Calculated properties

alpha-copper(I) gallium oxide; r2SCAN; computed Kane parameter E$_{p}$ for the transition across the lowest direct bandgap 0.00 eV
Th$_{2}$RuC$_{2}$ (I4/mmm); r2SCAN; mass per unit volume 10.70 g/cm3; cohesive energy E$_{c}$ 7.03 eV atom⁻¹
SiOSe (P21/c); r²SCAN+rVV10; E$_{form}$ -1.69 eV atom⁻¹
InSnTeI (Pmn2$_{1}$); r²SCAN+rVV10; net spin moment 0.00 Bohr magnetons per atom
Au4Al (P213); r2SCAN; E$_{form}$ -0.21 eV atom⁻¹
K2TeS2 (Cmc21); r²SCAN, of the electrons alone, at long wavelengths; birefringence magnitude 0.825; real part of the refractive index 2.393
palladium(IV) fluoride (Fdd2); r2SCAN; average lattice thermal conductivity κ$_{L}$ at 300 K without isotope scattering (Boltzmann transport equation, r2SCAN) 3.96 W/(m·K); r2SCAN BTE 4ph share of heat-carrying phonon scattering at T = 300 K 15 %
niobium oxydibromide (Imm2); r²SCAN+D4; computed bandgap energy 1.09 eV
chalcopyrite lithium aluminum ditelluride; r2SCAN; mean atomic volume 30.2 Å³ per atom
KBa$_{2}$Ge$_{2}$Cl (Cmmm); PBEsol; mean atomic volume 33.2 Å³ per atom
Be$_{3}$WN$_{4}$ (Pmn2$_{1}$); r2SCAN; E$_{form}$ -0.98 eV atom⁻¹
Li$_{4}$Be$_{2}$GeSi (P$\bar{6}$m2); r2SCAN; mass per unit volume 2.15 g/cm3; cohesive energy E$_{c}$ 2.99 eV atom⁻¹; Fermi-level density of states 0.11 per eV per atom
Sr$_{3}$BiN (Pm$\bar{3}$m); HSE06; computed minimum direct energy gap 0.92 eV [experiment: band gap = 0.89 eV (powder, diffuse reflectance)]
MgAuAl (F-43m); r2SCAN; net spin moment 0.00 Bohr magnetons per atom
sodium metaantimonate (Fd$\bar{3}$m); r2SCAN; Debye average elastic wave velocity (v$_{m}$) 4.63 km/s; maximum sound velocity over all directions 7.26 km/s; minimum acoustic velocity v$_{min}$ over all propagation directions 3.88 km/s; longitudinal acoustic impedance of the polycrystalline aggregate 33.6 MRayl; Cahill's glass limit of the phonon thermal conductivity at 300 K 1.23 W/(m·K)
YAl$_{2}$AsSe$_{6}$ (Pc); r²SCAN+rVV10; net spin moment 0.00 Bohr magnetons per atom
CsRh2As2 (I4/mmm); PBEsol; ρ$_{el}$-ph (T = 300 K, lowest-resistivity direction) 16.33 μΩ-cm; electrical resistivity anisotropy ratio (max/min) 5.01; resistivity due to phonon scattering at 77 K, calculated with Ziman's formula 3.72 μΩ-cm; temperature coefficient of the phonon-limited resistivity at 300 K 0.36 % per K; electron mean free time in the Drude model at 300 K 19.9 fs; PBEsol plasma energy 3.32 eV
NaNiAs (P4/nmm); r2SCAN; mass per unit volume 4.87 g/cm3; decomposition energy ΔE$_{d}$ (compound minus competing phases) 6 meV per atom; cohesive energy E$_{c}$ 3.29 eV atom⁻¹; Fermi-level density of states 0.68 per eV per atom
TiRhGa (P6$_{3}$/mmc); r²SCAN+rVV10; E$_{form}$ -0.80 eV atom⁻¹
Hg$_{2}$CdCl$_{4}$ (C2/m); HSE06+D3; computed minimum direct energy gap 4.20 eV; mass per unit volume 6.03 g/cm3
Mg$_{3}$Pd$_{2}$AuH$_{3}$ (P$\bar{3}$m1); r2SCAN; r2SCAN product of volumetric thermal expansion coefficient and isothermal bulk modulus at 300 K 5.77 MPa/K
LiBeSb (P6$_{3}$mc); an optimally tuned hybrid (PBE-based, with a spin-orbit correction); computed energy difference ΔE$_{g}$ between the smallest direct and fundamental band gaps using the optimally tuned (OT) hybrid 0.42 eV
BaNd$_{2}$ZnO$_{5}$ (I4/mcm); r2SCAN; ε$_{inf}$ 4.44; lowest optical phonon frequency ω$_{opt}$(Γ) 76 cm⁻¹; highest Γ-point phonon frequency including LO–TO splitting 657 cm⁻¹; mean polar phonon frequency 167 cm⁻¹
Rb$_{2}$SnCl$_{4}$ (C2/m); r²SCAN+rVV10; E$_{form}$ -1.83 eV atom⁻¹